{"formula": "Bi₂Sb₂Se₃Te₃", "sg": "Cm", "case": "applied [001]–[010] shear of +1.12%", "xc": "HSE06", "remark": "doubtful: the step to a band edge, which was taken from another method's bands, may not hold here", "theoretical band gap [eV]": 0.0}
{"formula": "ordered MgS₀.₃₇₅Se₀.₆₂₅", "sg": "R3m", "xc": "TPSS", "theoretical band gap [eV]": 2.9}
{"formula": "Nb₂O₅", "sg": "Pmmn", "xc": "r²SCAN+rVV10", "theoretical band gap [eV]": 2.7, "measured": "Nb2O5 (U3O8 type): band gap = 3.3 eV"}
{"formula": "TaNbN2", "sg": "Imm2", "xc": "PBE", "theoretical band gap [eV]": 0.4}
{"formula": "ordered Si₀.₅Ge₂.₅Sb₄", "sg": "Pm", "xc": "LAK", "theoretical band gap [eV]": 0.0}
{"formula": "MgCd₂Te₃", "sg": "P3m1", "xc": "HSE06@PBE", "theoretical band gap [eV]": 1.7}
{"formula": "TlGaS2", "sg": "P-6m2", "xc": "PBE+D4", "theoretical band gap [eV]": 0.2, "measured": "TlGaS2 (monoclinic layered, C2/c): band gap = 2.55 eV (10 K)"}
{"formula": "ZnGa₂S₄", "sg": "I4̄", "case": "at the lattice parameters of ZnGa₂Se₄", "xc": "HSE06@PBE", "theoretical band gap [eV]": 2.9}
{"formula": "B1 ZnO", "xc": "optB88-vdW+U", "theoretical band gap [eV]": 1.4, "measured": "ZnO (phase not stated): band gap = 3.2 eV (probably optical gap)"}
{"formula": "Mg6SeTe5", "sg": "Cm", "xc": "PBE+D3", "theoretical band gap [eV]": 2.3}
{"formula": "fluorite-type SnO2", "sg": "Fm-3m", "xc": "r2SCAN", "remark": "doubtful", "theoretical band gap [eV]": 0.8, "measured": "SnO2 (phase not stated): band gap = 3.6 eV (macroscopic bulk)"}
{"formula": "zinc-blende CuBr", "xc": "GW (G₀W₀@PBE)", "theoretical band gap [eV]": 1.1, "measured": "band gap = 3.08 eV (direct)"}
{"formula": "HfZr", "sg": "Pm-3m", "xc": "LDA", "theoretical band gap [eV]": 0.0}
{"formula": "Mn₅NiSnGe", "sg": "Amm2", "xc": "PBEsol", "theoretical band gap [eV]": 0.0}
{"formula": "hexagonal ZnSe", "xc": "HSE06@PBE", "theoretical band gap [eV]": 2.4, "measured": "band gap = 2.8 eV (wurtzite)"}
{"formula": "ordered W₀.₅Mo₀.₅S₂", "sg": "P6̄m2", "case": "(0001) biaxial strain, ε_∥ = +2.25%, ε_⊥ = 0", "xc": "optB88-vdW", "theoretical band gap [eV]": 0.5, "measured": "unstrained W0.5Mo0.5S2 (alloy, P63/mmc): band gap = 1.4 eV (photoluminescence at ambient conditions)"}